DFT results

formula & symmetry & experimental value & theory & volume [Å³/atom] \\
\hline
monoclinic Ag3HgPO4 & P2 & - & HSEsol & 14 \\
KCa2CuV2O8 & P-1 & - & HSE06 & 17 \\
monoclinic Ti7Pd9Sb9 & C2 & - & r²SCAN & 20 \\
Sr2Hf3O8 & C2/m & - & r²SCAN & 15 \\
tetragonal Ni7Be4Zn2Si & P4/mmm & - & r²SCAN & 10 \\
tetragonal La3SnO2 & I4/mmm & - & r2SCAN+rVV10 & 23 \\
CaDy3Ni6P6O2 & Pmma & - & r²SCAN & 15 \\
monoclinic Ag2ZnSiO4 & Pc & volume = 12.98 Å³/atom (diffraction) & r²SCAN & 13 \\